Calculated properties

[PBEsol] Au₅Ag (No. 65), +0.5% uniaxial strain along [010]: density of states within about 0.2 eV of the Fermi level = 0.276 states/eV per atom, energy relative to the unstrained cell = 0.035 meV/atom, uniaxial stress, positive in tension = 0.326 GPa
[HSE06] Cu6SnWSe4S4 (Imm2): volume = 21.6 Å³/atom
[LDA] ZrTi2Pd3Si3 (P3m1): hole mass (harmonic mean over directions) = 0.831 m_e
[PBEsol] Al3InTe4 (Pm-3m): volume = 25.6 Å³/atom
[r2SCAN] In3GaS2Te4 (P1): static dielectric constant = 11.8
[r2SCAN] Mg₆S₂Te₃Se (No. 1) (remark: doubtful): hole mass (harmonic mean over directions) = 0.799 m_e
[WC] ordered PbCdS₁.₅Te₀.₅ (No. 8), +1.6% uniaxial strain along [010], other dimensions held (remark: doubtful: the k-points may have missed a band edge, or a crossing of bands): calculated band gap = 0.66 eV
[LDA] rock-salt NaF (Fm-3m) (remark: without LO-TO splitting): highest zone-center phonon frequency = 281 cm-1; vs observed: highest zone-centre phonon = 250.5 cm⁻¹
[r2SCAN] Y₃ZnGa₃Ge₂ (No. 189): volume = 20.0 Å³/atom
[PBEsol+DMFT] ordered MnS₀.₈Se₀.₂ (No. 8) (remark: not the ground state): largest lasting moment of a d shell in the paramagnet = 4.798 μB, largest instantaneous moment of a d shell = 4.819 μB
[rVV10] AlSeCl₇ (No. 1), at 6 GPa (remark: without LO-TO splitting): highest zone-center phonon frequency = 547 cm-1
[PET-MAD-S 1.6+D3(BJ) (machine-learned potential)] ordered Hg₀.₇₅Zn₀.₂₅Te (No. 6): volume = 33.0 Å³/atom